Task: estimate the TM result for alpha-MgH2 (P42/mnm).
Answer: calculated lowest direct band-gap energy E_dir 4.892 eV

Q: What does HSE06 give for InGa4P2As3 (R3m) (-1.2% biaxial strain in the (0001) plane)?
A: The calculated lowest direct band-gap energy E_dir is 1.496 eV, the strain energy E_s is 3.572 meV/atom and the average in-plane stress (tensile positive) is -2.117 GPa.

Task: estimate the HSE06 result for ordered GaP₀.₈As₀.₂ (I-4m2, No. 119).
Answer: calculated lowest direct band-gap energy E_dir 2.194 eV
Experiment gives GaP0.8As0.2 (alloy, F-43m) a smallest direct gap of 2.44 eV (polycrystal, 1e+17 carriers per cm³, 300 K, electroreflectance).

Task: estimate the HISS result for ordered Hg₀.₇₅Zn₀.₂₅Se₀.₂₅Te₀.₇₅ (Pmm2, No. 25).
Answer: calculated lowest direct band-gap energy E_dir 0.658 eV and m_h* (harmonic average over directions) 0.118 mₑ

Q: What does r2SCAN give for Pt₃Si₃Ti₂Zr (P3m1, No. 156) (biaxial ε_∥ = -1%, (0001) plane)?
A: The calculated lowest direct band-gap energy E_dir is 1.643 eV.

Q: What does HSE06 give for GaAl4As5 (Cm)?
A: The calculated lowest direct band-gap energy E_dir is 2.514 eV.

Task: estimate the DD-RSH-CAM+SOC result for yttrium oxyfluoride (P2₁/c, No. 14).
Answer: calculated lowest direct band-gap energy E_dir 8.818 eV
Experimentally, YOF (R-3m) has a band gap of 7.2 eV (powder).

Task: estimate the PBEsol result for CsRb2Ir3S6 (Cm) (-2% biaxial strain in the (001) plane).
Answer: calculated lowest direct band-gap energy E_dir 1.308 eV